Simulation summary

hexagonal tungstic oxide [P6/mmm, #191], uniaxial strain ε = +1% along [11-20]
functional: GGA-PBE
c-axis lattice parameter: 3.833 Å
D_calc: 6.206 g/cm³
mean nearest-neighbour (NN) spacing: 1.921 Å
shortest W–X distance (X in the first shell): 1.916 Å
maximum first-shell bond length around tungsten: 1.935 Å
mean transverse normal strain: -0.136 %
experiment: unstrained WO3 (P21/c): density 7.16 g/cm³; unstrained WO3 (P6/mmm): a = 7.298, c = 3.899 Å (powder, diffraction)

ilmenite-type lithium metaniobate [R-3, #148]
functional: GGA-PBEsol
total energy with respect to the C2/m structure: -23.74 meV per atom

Ni3Cu4 [C2/m, #12], ε = +1.5% along [010], all other strain components zero
functional: MEAM (force field)
ΔE vs. the undeformed cell: 2.090 meV per atom
tension-positive uniaxial stress: 3.803 GPa

AgCuCoSn [R3m, #160]
functional: GGA-PBEsol
computed electronic band gap: 0.00 eV

TaMoSiN [R3m], at 1.5 GPa
functional: WC
computed electronic band gap: 0.00 eV

Al2GeSiO7 [Cm, #8], +1% equibiaxial strain in (001)
functional: rev-vdW-DF2
remark: doubtful
reciprocal of the direction-averaged inverse hole effective mass: 2.049 m₀

B2NSb [P-6m2, #187]
functional: rev-vdW-DF2
remark: doubtful
c-axis lattice parameter: 6.412 Å

LaLuAl2O6 [I-42m, #121]
functional: revTPSS
computed minimum direct band gap: 3.803 eV